| compound | symmetry | theory | result | measured |
|---|---|---|---|---|
| monoclinic LaHfZrN3 | P21/m, #11 | r²SCAN | number of 5d electrons per lanthanum atom in filled states 1.7; centroid of the occupied La 5d PDOS (E_F = 0) -3.34 eV; number of 4f electrons per lanthanum atom in filled states 0.2; centroid of the occupied La 4f PDOS (E_F = 0) -2.91 eV; number of 5d electrons per hafnium atom in filled states 2.2; centroid of the occupied Hf 5d PDOS (E_F = 0) -3.91 eV | - |
| monoclinic CsLiSrCl4 | P21/m, #11 | r2SCAN+rVV10 | Bader volume averaged over Cs sites 38.7 Å^3; Bader volume averaged over Li sites 3.3 Å^3; Bader volume averaged over Sr sites 18.8 Å^3; Bader volume averaged over Cl sites 34.5 Å^3 | - |
| orthorhombic W3CrB4 | Amm2, #38 | r²SCAN | B–B nearest-neighbor distance 1.79 Å; distance between the nearest chromium and boron atoms 2.25 Å; distance between the nearest tungsten and boron atoms 2.29 Å | - |
| orthorhombic Sc2CuZn5 | Cmcm, #63 | r²SCAN | free-carrier plasma energy without interband screening 4.03 eV; minimum Drude plasma frequency over polarization directions 3.31 eV; lowest plasmon energy 13.06 eV; plasmonic quality factor −ε_1/ε_2 at 633 nm 0.91; fraction of incident sunlight absorbed by an opaque specimen 33 %; luminous transmittance of a 10 nm thick film 39 % | - |
| MgFeCl5 | C2/c | r2SCAN+U+rVV10 | distance between the nearest iron and chlorine atoms 2.21 Å; distance between the nearest magnesium and chlorine atoms 2.41 Å | - |
| hexagonal Ba5In2Al3Sn | P-6m2, #187 | r²SCAN | spectral position of the reflectivity minimum 520 nm; R at the reflectance dip 44 % | - |
| orthorhombic FeRh14Zn | Amm2, #38 | r²SCAN | Fe 3d partial density of states at the Fermi level per eV per Fe atom 0.54; Rh 4d partial density of states at the Fermi level per eV per Rh atom 1.23; Zn 3d partial density of states at the Fermi level per eV per Zn atom 0.026 | - |
| tetragonal Nb3Mn4Al | P4/mmm, #123 | r²SCAN | number of 4d electrons per niobium atom in filled states 4.3; centroid of the occupied Nb 4d PDOS (E_F = 0) -2.69 eV; number of 3d electrons per manganese atom in filled states 5.8; centroid of the occupied Mn 3d PDOS (E_F = 0) -2.41 eV; number of 3p electrons per aluminum atom in filled states 2.6; centroid of the occupied Al 3p PDOS (E_F = 0) -3.54 eV | - |
| Bi4MgO8 | P-1 | r²SCAN | energy above the convex hull 89 meV/atom; cohesive energy (E_coh) 3.96 eV atom⁻¹; mass per unit volume 8.29 g/cm^3; ΔE_f with SOC -1.235 eV atom⁻¹ | - |
| rhombohedral Eu2(SO4)3 | R-3c, #167 | r2SCAN shifted to the HSE06 gap | n_o(589 nm) 1.65; n_c(589 nm) 1.60 | - |
| RbKIn2Cl4 | P2/m | r2SCAN+rVV10 | energy spacing of the two uppermost valence bands 0.31 eV | - |
| tetragonal BaMg2Pb2 | P4/nmm, #129 | r²SCAN | mean atomic volume 30.6 Å3/atom | volume = 30.27 Å³/atom (diffraction) |
| monoclinic K3La2CeS6 | C2/m, #12 | HSE | calculated E_g^dir 3.03 eV | - |
| monoclinic Pd3Cu2Ga4 | C2/m, #12 | r²SCAN | reflectivity at 450 nm 51 %; reflectivity at 550 nm 58 %; reflectivity at 633 nm 67 %; reflectivity at 650 nm 69 % | - |
| orthorhombic Ti3VRh2 | Cmmm, #65 | r²SCAN | enthalpy of formation -0.62 eV atom⁻¹ | - |
| RbLiLa2S4 | Cmcm | r2SCAN+rVV10 | Bader volume averaged over Rb sites 28.3 Å^3; Bader volume averaged over Li sites 3.5 Å^3; Bader volume averaged over La sites 21.5 Å^3; Bader volume averaged over S sites 35.3 Å^3 | - |
| orthorhombic ZnTe5 | Cmmm, #65 | r2SCAN+rVV10 | density of states at the Fermi level 0.37 per eV per atom | - |
| Au3Sn4 | C2/m | r²SCAN | calculated energy gap 0.00 eV | - |
| BaCu2Te2Se6 | P-1 | r2SCAN+rVV10 | calculated minimum direct band gap with spin-orbit coupling 0.27 eV | - |
| hexagonal LiLa3SnS7 | P63, #173 | HSE | calculated E_g^dir 3.34 eV; calculated SOC-corrected band gap 3.07 eV; calculated minimum direct band gap with spin-orbit coupling 3.29 eV | band gap = 2.4 eV (hexagonal) |
| monoclinic Y2ScGa2 | C2/m, #12 | r²SCAN | shear modulus 38.8 GPa; modulus of elasticity in tension 97.2 GPa; Poisson coefficient 0.25; mass per unit volume 4.98 g/cm^3; B 65.2 GPa; A^U 1.3 | - |
| hexagonal YPtAs | P63/mmc, #194 | HSE | calculated energy gap 0.00 eV | - |
| CsSm2Ag3Te5 | Cmcm | r2SCAN+rVV10 | Bader volume averaged over Cs sites 36.8 Å^3; Bader volume averaged over Ag sites 23.1 Å^3; Bader volume averaged over Sm sites 19.8 Å^3; Bader volume averaged over Te sites 40.0 Å^3 | - |
| C8H24Cl2S2Sb2Sn | P21/c | r2SCAN+rVV10 | V_zz(Sn) -50.1 ×10²¹ V/m²; η_Q(Sn) 0.15; V_zz(Sb) 13.2 ×10²¹ V/m²; η_Q(Sb) 0.22; Sb NQCC (absolute value) 173 MHz; highest-frequency Sb NQR line 51.4 MHz | - |